{"formula": "Br5Rb2STa", "sg": "I4mm, #107", "xc": "PET-OMat-S+D3(BJ) (machine-learned potential)", "remark": "without LO-TO splitting", "highest zone-center phonon frequency [cm-1]": 466}
{"formula": "H2K2Pd", "sg": "I4/mmm, #139", "xc": "GGA-PBEsol", "formation energy [eV/atom]": -0.25}
{"formula": "CaGa3Mg", "sg": "I-4m2, #119", "xc": "r2SCAN+SOC", "density of states within about 0.2 eV of the Fermi level [states/eV per atom]": 0.217}
{"formula": "Fe3NiPt2", "sg": "P4/mmm, #123", "xc": "r²SCAN", "density of states within about 0.4 eV of the Fermi level [states/eV per atom]": 0.668, "spin polarisation near the Fermi level [%]": -58.65, "highest zone-centre vibration of the computed cell [cm⁻¹]": 270.1, "largest spin moment on one atom [μB]": 3.242}
{"formula": "CuNa2O2Rb", "sg": "I4/mmm, #139", "case": "cell parameters taken from CsNa2CuO2", "xc": "WC", "calculated band gap [eV]": 1.50}
{"formula": "ordered Mg0.25Cd0.25Zn0.5S", "sg": "Cm, #8", "xc": "HSEsol", "hole mass (harmonic mean over directions) [m_e]": 0.481, "shear modulus (Hill average) [GPa]": 25.96, "Young's modulus (Hill average) [GPa]": 69.49, "highest zone-centre vibration of the computed cell [cm⁻¹]": 359.1, "energy of mixing from CdZnS2 and MgZnS2 in the Cm structure [meV/atom]": 0.450, "Poisson's ratio (Hill average)": 0.338}
{"formula": "Mg2NiAg", "sg": "P4/mmm", "xc": "vdW-DF-cx", "density of states within about 0.2 eV of the Fermi level [states/eV per atom]": 0.464, "mean Fermi velocity [10⁵ m/s]": 6.304}
{"formula": "Cu2HgSe2SnTe2", "sg": "C2, #5", "xc": "DFT-LDA", "remark": "doubtful: it includes the strain energy of another functional's geometry", "formation energy [eV/atom]": -0.16}
{"formula": "CsK2P", "sg": "Fm-3m, #225", "xc": "BEEF-vdW", "Poisson's ratio (Hill average)": 0.316, "longitudinal speed of sound in a polycrystal [km/s]": 2.782, "transverse speed of sound in a polycrystal [km/s]": 1.442, "elastic Debye temperature [K]": 145.2}
{"formula": "Al2OSi", "sg": "I-42d, #122", "xc": "r²SCAN", "calculated band gap [eV]": 0.00}
{"formula": "AlY3", "sg": "Pm-3m, #221", "xc": "r²SCAN", "remark": "without LO-TO splitting", "highest zone-center phonon frequency [cm-1]": 190}
{"formula": "BaScZn4", "sg": "Pmmm, #47", "xc": "GGA-PBEsol", "density of states within about 0.2 eV of the Fermi level [states/eV per atom]": 0.710, "shear modulus (Hill average) [GPa]": 25.91, "Young's modulus (Hill average) [GPa]": 65.74, "Poisson's ratio (Hill average)": 0.269, "longitudinal speed of sound in a polycrystal [km/s]": 3.709, "transverse speed of sound in a polycrystal [km/s]": 2.087}
{"formula": "ordered MgS0.4Te0.6", "sg": "I-4m2, #119", "xc": "HISS", "calculated band gap [eV]": 3.55}
{"formula": "Zn3MoO6", "sg": "R-3", "xc": "r2SCAN+rVV10", "calculated band gap [eV]": 1.98}
{"formula": "ZnNiP", "sg": "P4/nmm", "xc": "optB86b-vdW", "volume [Å³/atom]": 13.2}
{"formula": "AsIRa2", "sg": "R-3m, #166", "case": "-3% strain along [11-20], no Poisson relaxation", "xc": "r2SCAN+D3(BJ)", "calculated band gap [eV]": 1.37}
{"formula": "Ir2CoNi", "sg": "C2/m", "case": "+0.75% uniaxial strain along [100]", "xc": "MACE-MPA-0 (machine-learned potential)", "volume [Å³/atom]": 13.0}
{"formula": "alpha-BeO", "experiment": "volume 6.90 Å³/atom (diffraction)", "xc": "r2SCAN+rVV10", "volume [Å³/atom]": 6.9}
{"formula": "ordered Si0.5Ge0.5", "sg": "P-6m2, #187", "xc": "r²SCAN", "energy relative to the zinc blende structure [meV/atom]": 10.01}
{"formula": "CuPdW", "sg": "Cmcm, #63", "xc": "r²SCAN", "formation energy [eV/atom]": 0.22}
{"formula": "BiO4Sc", "sg": "P2/c, #13", "xc": "GGA-PBEsol", "mean electron effective mass [m_e]": 0.35}
{"formula": "Ag2Al", "sg": "I4/mmm, #139", "xc": "vdW-DF3-opt2", "density of states within about 0.2 eV of the Fermi level [states/eV per atom]": 0.239, "mean Fermi velocity [10⁵ m/s]": 11.40}
{"formula": "Ni2OSe", "sg": "Fmmm, #69", "xc": "GGA-PBEsol", "remark": "doubtful: the cell and its end members may not have kept one structure", "energy of mixing from NiO and NiSe in the P42/mmc structure [meV/atom]": 252.6}
{"formula": "HgGePAs", "sg": "I212121", "xc": "DFT-LDA", "volume [Å³/atom]": 23.3}
{"formula": "MgGeS2", "sg": "P63mc", "xc": "DFT-LDA", "hole mass (harmonic mean over directions) [m_e]": 0.815}
{"formula": "Sn2CdO2Cl2", "sg": "C2/m", "xc": "r2SCAN+rVV10", "mean distance from Sn to its 3 nearest neighbours [Å]": 2.207}
{"formula": "ordered Sc0.25Ga0.5Al0.25N", "sg": "Cmmm, #65", "xc": "PET-MAD-S 1.6 (machine-learned potential)", "volume [Å³/atom]": 9.6}
{"formula": "Pb4CdSTe4", "sg": "R-3m", "xc": "DD-r2SCANH", "calculated smallest direct gap [eV]": 1.158}
{"formula": "Ba2ZnO2BrCl", "sg": "Cm", "xc": "DFT-LDA", "calculated band gap [eV]": 3.95}
{"formula": "ordered In0.2Ga0.4Al0.4As", "sg": "I-4m2, #119", "case": "uniaxially strained by -3% along [110]", "xc": "SevenNet-0 (machine-learned potential)", "lowest optical phonon at the zone centre (negative if imaginary) [cm⁻¹]": 48.75}
{"formula": "ordered Rb0.5Na0.5SnCl3", "sg": "R3, #146", "case": "cell parameters taken from KNaSn2Cl6", "xc": "B3PW91", "calculated smallest direct gap [eV]": 4.365}
{"formula": "CuGa3Sr2", "sg": "P-6m2, #187", "xc": "SevenNet-0 (machine-learned potential)", "lowest optical phonon at the zone centre (negative if imaginary) [cm⁻¹]": 20.21}